Computed values

Formula; Symmetry; Case; experimental value; Method; Remark; Result
Ga2InN3Zr6; C2/m; -; -; PBEsol; -; "near-Fermi-level density of states (DOS, window half-width ≈ 0.4 eV) 0.391 states/eV per atom; VRH shear modulus G 76.72 GPa; Hill Young's modulus E_H 196.4 GPa; isotropic Poisson ratio (VRH) 0.280; longitudinal sound velocity v_l (polycrystalline) 5.899 km s⁻¹; transverse sound velocity v_t of the polycrystalline aggregate 3.262 km s⁻¹"
Ga4Mn; Im-3m; ε_biax = -1% in the (001) plane; -; r2SCAN; -; mean atomic volume 17.1 Å³/atom
NbPS; Immm; -; -; r2SCAN+D3(BJ)+SOC; doubtful: it includes the strain energy of another functional's geometry; formation energy from the elements -1.05 eV atom⁻¹
CaI6MgV; P312; -; -; HSE06+D3; without LO-TO splitting; maximum zone-center phonon frequency (no LO-TO splitting) 228 cm-1
TlZnRhI6; P312; -; -; HSE06; -; "mass per unit volume 5.434 g/cm^3; nearest-neighbor distance averaged over all atoms 2.788 angstrom; a-axis length 7.169 angstrom; c lattice constant 7.785 angstrom; average nearest-neighbor distance at the 6-coordinate Zn site 2.835 angstrom"
Hf2ZrRh; P4/mmm; -; -; rSCAN; doubtful; average Fermi velocity 3.209 10⁵ m/s
L10 IrTa; -; +1.5% strain along the [100] axis, no transverse cell relaxation; -; r2SCAN; -; "near-Fermi-level density of states (DOS, window half-width ≈ 0.2 eV) 0.718 states/eV per atom; average Fermi velocity 6.413 10⁵ m/s; ΔE vs. the undeformed cell 5.256 meV per atom; stress along the uniaxial loading direction (positive for tension) 6.841 GPa"
SrYAgSeTe2; Cmcm; -; -; r2SCANh; -; calculated VBM–CBM gap 1.77 eV
LaMg3; Pm-3m; -; -; PBEsol; without LO-TO splitting; maximum zone-center phonon frequency (no LO-TO splitting) 200 cm-1
Al5Ta3; Cmmm; -; -; PBEsol; -; "lowest zone-center optical phonon frequency (negative if imaginary) 94.94 cm-1; λ_e-ph 0.400; electron MFP at 300 K 8.059 nm"
BeCdS3Zn; Cm; -; -; r2SCAN; -; reciprocal of the direction-averaged inverse hole effective mass 0.507 m_0
In2NbO8Ta; P2; -; -; HSE06; -; mean atomic volume 12.0 Å³/atom
α-zinc pyrovanadate; -; (001) in-plane biaxial strain of +3%, no out-of-plane cell relaxation; unstrained Zn2V2O7 (C2/c): static permittivity 9.67 (polycrystal, microwave dielectric measurement); PBEsol; -; static relative permittivity 11.1
Ag2AuTlTiSe4; P-42m; on the lattice of Ag2AuTlTiS4; -; HSE06; -; calculated VBM–CBM gap 1.87 eV
rock-salt tin telluride; -; -; volume 31.45 Å³/atom (diffraction); LDA; -; mean atomic volume 30.3 Å³/atom
Ni6TaV; Cmmm; -; -; PET-OMAD-S (machine-learned potential); without LO-TO splitting; maximum zone-center phonon frequency (no LO-TO splitting) 281 cm-1